Calculated properties

According to N12, MgGeBi₂ (I4̄2d, no. 122) has a frequency of the lowest Γ-point optical mode (negative values denote imaginary frequencies) of 17.99 cm^-1.
In experiments on CdGa2Te4 (I-4), the density is 5.77 g/cm³ (defect chalcopyrite) and a = 6.093, c = 11.81 Å (defect chalcopyrite, 298 K). According to r2SCAN, defect chalcopyrite CdGa2Te4 (I-4) has a ρ_calc of 5.510 g/cm^3, an average nearest-neighbor distance of 2.669 Å, an a-axis lattice constant of 6.221 Å, a unit-cell parameter c of 11.87 Å and an average Cd-site bond length (4 nearest neighbors) of 2.841 Å.
In experiments on Ga5PAs4 (alloy, F-43m), the band gap is 1.62 eV (300 K). At the HISS level, Ga₅PAs₄ (R3m, no. 160) shows a calculated band gap E_g of 2.0 eV.
At the LDA level, Tl₂ZnGeS₄ (I4̄2m, no. 121) shows a hole effective mass (harmonic mean over directions) of 0.580 m_e, a Voigt–Reuss–Hill shear modulus of 17.15 GPa, a polycrystalline Young's modulus (Hill) of 45.34 GPa, a C11 of 64.97 GPa and a C12 of 25.62 GPa.